{"compound": "In2SSe", "space_group": "P3m1", "method": "r²SCAN+rVV10", "volume [A^3/atom]": 32.2}
{"compound": "B2BaO4", "space_group": "Pbcn", "method": "r²SCAN", "volume [A^3/atom]": 14.1, "measured": "B2BaO4 (R3c): volume 13.72 Å³/atom (298 K, diffraction)"}
{"compound": "Fe5Ni4", "space_group": "I4/mmm", "method": "r²SCAN", "volume [A^3/atom]": 11.2}
{"compound": "CoF6Sn", "space_group": "R-3", "method": "r²SCAN+rVV10", "volume [A^3/atom]": 12.7, "measured": "volume 13.65 Å³/atom (diffraction)"}
{"compound": "stannite Cu2ZnSiTe4", "space_group": "I-42m", "method": "r²SCAN+rVV10", "volume [A^3/atom]": 26.2}
{"compound": "Ca3PdPt8", "space_group": "R3m", "method": "r²SCAN+rVV10", "volume [A^3/atom]": 17.8}
{"compound": "MgZn2O3", "space_group": "Imm2", "method": "HSE06", "volume [A^3/atom]": 11.9}
{"compound": "NbO6SnTa", "space_group": "Cm", "method": "r²SCAN", "volume [A^3/atom]": 14.9}
{"compound": "Ga3In2La3O12", "space_group": "Ia-3d", "method": "r²SCANh", "volume [A^3/atom]": 13.5}
{"compound": "BSc5Se4", "space_group": "C2/m", "method": "r²SCAN", "volume [A^3/atom]": 19.4}
{"compound": "α-Sb2Zr", "method": "r²SCAN", "volume [A^3/atom]": 24.8, "measured": "volume 24.13 Å³/atom (diffraction)"}
{"compound": "Nb6IrGa", "space_group": "Pm-3", "method": "r²SCAN", "volume [A^3/atom]": 17.1}
{"compound": "delafossite AgO2Sc", "space_group": "R-3m", "method": "HSE06", "volume [A^3/atom]": 13.8}
{"compound": "AgHf7O16Sr", "space_group": "P1", "method": "r²SCAN", "volume [A^3/atom]": 12.5}
{"compound": "Lu3Y", "space_group": "P63/mmc", "method": "r²SCAN", "volume [A^3/atom]": 30.4}
{"compound": "AlN2Sc3", "space_group": "P63/mmc", "method": "PBEsol", "volume [A^3/atom]": 14.2}
{"compound": "Ca2GeO4", "space_group": "Imma", "method": "r²SCAN+rVV10", "volume [A^3/atom]": 13.2, "measured": "Ca2GeO4 (Pnma): volume 14.46 Å³/atom (295 K, diffraction)"}
{"compound": "Fe2Co3Ge", "space_group": "P-3m1", "method": "r²SCAN", "volume [A^3/atom]": 11.6}
{"compound": "U2NiC3", "space_group": "Pnma", "method": "r²SCAN", "volume [A^3/atom]": 12.6}
{"compound": "SrCuP", "space_group": "P63/mmc", "method": "HSE06", "volume [A^3/atom]": 20.9}
{"compound": "KO12Sb3Zn4", "space_group": "R3", "method": "r²SCAN", "volume [A^3/atom]": 12.5, "measured": "volume 12.44 Å³/atom (293 K, diffraction)"}
{"compound": "ReTa2Tc", "space_group": "Fm-3m", "method": "r²SCAN", "volume [A^3/atom]": 16.1}
{"compound": "Mg8NSb15Sn8", "space_group": "C2", "method": "HSEsol", "volume [A^3/atom]": 31.7}
{"compound": "AuCa2Si3", "space_group": "Fmmm", "method": "r²SCAN", "volume [A^3/atom]": 21.2}
{"compound": "CCaFe", "space_group": "P4/nmm", "method": "r²SCAN+rVV10", "volume [A^3/atom]": 16.0}
{"compound": "Ni2TbTh", "space_group": "Amm2", "method": "r²SCAN", "volume [A^3/atom]": 20.6}
{"compound": "RuZn6", "space_group": "Fm-3m", "method": "r²SCAN", "volume [A^3/atom]": 14.9}
{"compound": "BiOS", "space_group": "I4/mmm", "method": "rev-vdW-DF2", "volume [A^3/atom]": 19.0}
{"compound": "LiN2P", "space_group": "I-42d", "method": "r²SCAN", "volume [A^3/atom]": 9.3, "measured": "volume 9.31 Å³/atom (diffraction)"}
{"compound": "CoP2", "space_group": "P21/c", "method": "r²SCAN", "volume [A^3/atom]": 12.9}
{"compound": "CuGa", "space_group": "Pnma", "method": "r²SCAN", "volume [A^3/atom]": 13.7}
{"compound": "Ni4Si", "space_group": "I4/m", "method": "r²SCAN", "volume [A^3/atom]": 10.4}